| formula | symmetry | system | theory | remark | electron affinity (EA) [eV] | observed |
|---|---|---|---|---|---|---|
| Bi4Te5S | - | sheet | DFT-PBE | doubtful | 4.43 | - |
| Cs2PtCl3I3 | R3m | (11-20) face, thickness t = 8.0 Å | DFT-PBE | - | 4.57 | - |
| wurtzite zinc(II) sulfide | - | (10-10) face, thickness t = 6.7 Å | DFT-PBE | - | 3.66 | ZnS (phase not stated): electron affinity = 3.9 eV (300 K) |
| tin germanide SnGe | R-3m | (0001) face, slab thickness 21.2 Å, H-passivated | DFT (LDA) | - | 4.62 | - |
| aluminium nitride (AlN) | - | (10-10) face, thickness t = 16.2 Å | revTPSS | - | 2.75 | AlN (wurtzite, P63mc): electron affinity = 1.9 eV (298 K) |
| magnesium zinc oxide MgZnO2 | Cm | (010) face, thickness t = 4.9 Å | DFT-PBEsol | - | 3.48 | - |
| GaAl4P3As2 | R3m | (11-20) face, thickness t = 3.9 Å | DFT-PBEsol | - | 3.81 | - |
| tungsten molybdenum selenide WMoSe4 | Pmmn | sheet, 1 layer thick | PBE+D3(BJ) | - | 3.65 | - |
| In3PAs2 | Imm2 | (010) face, thickness t = 6.3 Å | DFT (LDA) | - | 4.83 | - |
| InGaNAs | P3m1 | (11-20) face, thickness t = 7.5 Å | DFT (r2SCAN) | - | 4.46 | - |
| MoSeTe | R3m | sheet, 3 monolayers | HSE06@PBE | doubtful | 5.00 | - |
| Sc2Ge2Se5 | P-3m1 | sheet, 1 layer thick | hybrid DFT (HSE06) | - | 4.72 | - |
| In2Ga2AlAs5 | R3m | (11-20) surface, 4.2 Å film | HSEsol | - | 3.48 | - |
| β-trisilicon tetranitride | - | (0001) face, thickness t = 4.4 Å | DFT-PBE | - | 4.52 | Si3N4 (amorphous): electron affinity = 2 eV |
| orthorhombic germanium monoselenide | - | sheet, 2 monolayers | SCAN | - | 3.57 | GeSe (Pnma): electron affinity = 4.27 eV (ionisation energy less the band gap) |
| rock-salt silver(I) chloride | - | (001) face, thickness t = 21.8 Å | DFT (LDA) | - | 5.07 | AgCl (Fm-3m): electron affinity = 3 eV |
| tantalum(V) oxide (Ta2O5) | Cmmm | (010) face, thickness t = 19.5 Å | DFT-PBE | - | 4.52 | Ta2O5 (phase not stated): electron affinity = 3.3 eV |
| InSbSTe2 | - | sheet | BLYP | doubtful | 5.29 | - |
| Al2PSb | P3m1 | (11-20) surface, 6.1 Å film | DFT-PBEsol | - | 4.63 | - |
| silver(I) selenide (Ag2Se) | Cmcm | (100) face, thickness t = 4.5 Å | DFT (LDA) | - | 4.05 | - |
| Bi2Sb4Se6Te3 | - | S substituting for Se (next to 3 Sb) in a sheet, 1 in 12 | HSE06@PBE | doubtful | 4.65 | - |
| YNbO4 | P21 | (100) surface, 10.2 Å film | DFT-PBE | - | 4.12 | - |
| Bi3SbTe6 | Cm | sheet, 2 monolayers | PBE+D3(BJ) | doubtful | 4.41 | - |
| AlBN2 | Pmc21 | (010) face, thickness t = 10.1 Å | hybrid DFT (HSE06) | - | 2.70 | - |